DFT results

compound; space group; case; functional; result; experiment
TaNbO5; Pmm2, no. 25; under biaxial strain of +1% in the (100) plane; GGA-PBE; "strain energy Es 2.190 meV/atom; avg. in-plane stress (+ = tension) 2.649 GPa"; -
SbAuNAs; R3m, no. 160; under 3 GPa pressure; GGA-PBE; "D(EF) 0.325 states/eV per atom; avg. Fermi velocity vF 4.883 10⁵ m/s"; -
IrPtSi2; P21/m, no. 11; under biaxial strain of +0.5% in the (010) plane; GGA-PBE; near-Fermi-level density of states (DOS, window half-width ≈ 0.2 eV) 0.132 states/eV per atom; -
cotunnite hafnium dioxide; Pnma, no. 62; under biaxial strain of -0.75% in the (100) plane; PET-MAD-S 1.6 (machine-learned potential); cell volume per atom 9.8 Å³ per atom; unstrained HfO2 (P21/c): volume 11.53 Å³/atom (diffraction)